crystal; space group; case; theory; remark; result; experiment
rhombohedral AlIn₃As₄; R3m, #160; uniaxial strain ∥ [112̄0]: +0.8%; HSE12s; -; "calculated direct band gap 0.853 eV; E(ε) − E(0) 0.481 meV per atom; uniaxial stress (tension positive) 0.714 GPa"; -
orthorhombic AlGa₂B₂N₅; Imm2, #44; at 2 GPa; r²SCAN+rVV10; -; calculated electronic band gap 3.42 eV; -
wurtzite BeS; -; -; HSE03; -; calculated electronic band gap 4.39 eV; BeS (F-43m): band gap = 5.5 eV
LaNi5Al2; I4/mmm; -; SCAN; doubtful: it includes the strain energy of another functional's geometry; formation enthalpy -0.41 eV/atom; -
L10 MnPt; -; biaxially strained by +1.5% in the (110) plane; r2SCAN meta-GGA; -; "density of states N(E) averaged over approximately EF ± 0.4 eV 0.348 states/eV per atom; highest Gamma-point phonon wavenumber of the calculated cell 220.2 cm-1; largest on-site spin moment 4.129 Bohr magnetons; E(ε) − E(0) 5.152 meV per atom; average in-plane normal stress (+ tensile, − compressive) 3.575 GPa"; unstrained MnPt (P4/mmm): ordered moment = 4.3 μB (powder, for Mn, 295 K, neutron diffraction)
monoclinic Be₂Ge₂P₃As; C2, #5; -; mBEEF; -; hole effective mass (harmonic mean over directions) 0.255 mₑ; -
hexagonal AgScSi; P6̄m2, #187; -; HSE06 hybrid DFT; -; calculated electronic band gap 0.00 eV; -
hexagonal Al₇Sb; P6̄m2, #187; -; DFT (PBEsol); -; formation enthalpy 0.12 eV/atom; -
trigonal Mg₃HgSe₃Te; P3m1, #156; biaxially strained by +2.4% in the (112̄0) plane; SOGGA; -; "E(ε) − E(0) 5.792 meV per atom; average in-plane normal stress (+ tensile, − compressive) 1.432 GPa"; -
rhombohedral Ga₂Al₃P₂Bi₃; R3m, #160; -; PET-MAD-S 1.6 (machine-learned potential); -; incompressibility 55 GPa; -
chalcopyrite ZnSnN2; I-42d; +1% uniaxial strain along [001]; r2SCAN meta-GGA; -; "E(ε) − E(0) 0.471 meV per atom; uniaxial stress (tension positive) 1.197 GPa"; -
orthorhombic BeRbBr₃; Cmc2₁, #36; -; HSE06 hybrid DFT; -; calculated electronic band gap 5.56 eV; -
orthorhombic BiAgSr; Cmc2₁, #36; -; DFT (PBEsol); -; calculated electronic band gap 0.00 eV; -
perovskite MgKF₃; Pm3̄m, #221; -; PET-MAD-S 1.6 (machine-learned potential); -; "lattice thermal conductivity at 300 K, averaged over x, y and z 7.587 W/mK; orientation-averaged phonon thermal conductivity at 300 K for isotopically pure material 7.659 W/mK"; thermal conductivity = 10 W/(m K) (295 K)
orthorhombic MgSrC₄; Cmmm, #65; -; SCAN; -; formation enthalpy 0.11 eV/atom; -
BaCuIn5; P4/mmm; -; MACE-MPA-0 (machine-learned potential); -; lowest zone-center optical phonon frequency (negative if imaginary) -25.13 cm-1; -
Sc4PSe3; Pm-3m; +2% biaxial strain in the (111) plane; HSE03; -; cell volume per atom 20.1 Å^3/atom; -
rhombohedral Sc₂Si₃Ge; R3̄m, #166; -; HISS; -; cell volume per atom 16.6 Å^3/atom; -
Na2In2Se3Te; C2; -; HSE06 hybrid DFT; -; "crystallographic density Dx 4.090 g cm⁻³; average nearest-neighbor distance 2.690 Å; unit-cell parameter a 12.96 Å; cell length b 6.747 Å; lattice parameter c 6.880 Å; β angle of the conventional unit cell 120.2 deg"; -
YGaF6; R-3; on the lattice of InGaF6; r2SCAN meta-GGA; -; "average nearest-neighbor distance 1.915 Å; mean distance between the yttrium site and the 6 closest atoms 2.171 Å"; -
trigonal GaIn₂N₃; P3m1, #156; -; r2SCAN meta-GGA; -; "crystallographic density Dx 6.663 g cm⁻³; average nearest-neighbor distance 2.047 Å; unit-cell parameter a 3.415 Å; lattice parameter c 16.84 Å; mean distance between the nitrogen site and the 4 closest atoms 2.098 Å"; -
tetragonal RhTa₅; P4/mmm, #123; biaxially strained by -2% in the (001) plane; HSE12; -; calculated electronic band gap 0.00 eV; -
rhombohedral Sr₃SeO₆; R3̄, #148; -; DFT (PBEsol); -; "crystallographic density Dx 5.314 g cm⁻³; average nearest-neighbor distance 2.014 Å; unit-cell parameter a 5.873 Å; lattice parameter c 13.74 Å; first-shell ⟨d⟩ at the Sr site 2.670 Å"; -
tetragonal WTa₅; P4/mmm, #123; -; MS-PBEl; -; density of states N(E) averaged over approximately EF ± 0.2 eV 1.085 states/eV per atom; -
monoclinic NbTaMg₄N₆; Cm, #8; -; DFT (PBEsol); without LO-TO splitting; highest-frequency Γ mode without LO–TO splitting 838 cm-1; -
BeCdSn2Sb4; I-4; -; HSE06 hybrid DFT; -; formation enthalpy -0.06 eV/atom; -
tetragonal V₂WTaGe₂; P4mm, #99; -; PBEsol+DMFT; -; "highest long-lived on-site d-electron moment in the paramagnetic (PM) phase 0.146 Bohr magnetons; highest instantaneous on-site magnetic moment of the d electrons 1.804 Bohr magnetons; QP mass enhancement 1.128"; -
orthorhombic CaCs₂I₃Cl; Immm, #71; -; DFT-LDA; doubtful: it includes the strain energy of another functional's geometry; energy relative to the composition-weighted average of Cs₂CaI₄ and Cs₂CaCl₄ in their I4/mmm forms -18.36 meV per atom; -
ScIn2AlN4; Cmmm; -2% uniaxial strain along [001]; HSE06 hybrid DFT; -; calculated electronic band gap 2.21 eV; -
hexagonal Al₄Sc₃Ge₂; P6̄2m, #189; -; DFT (PBEsol); -; "stiffness matrix element C33 137.9 GPa; stiffness matrix element C44 64.20 GPa; ν_VRH 0.257; longitudinal wave velocity of the polycrystalline aggregate 6.335 km s⁻¹; polycrystalline transverse sound velocity 3.623 km s⁻¹; ΘD (elastic) 460.3 K"; -
orthorhombic Ag₄HfMg; Cmmm, #65; at 3 GPa; r²SCAN+SOC; -; density of states N(E) averaged over approximately EF ± 0.2 eV 0.370 states/eV per atom; -
tetragonal RuNbSi; P4/nmm, #129; -; MACE-MPA-0 (machine-learned potential); -; cell volume per atom 15.4 Å^3/atom; -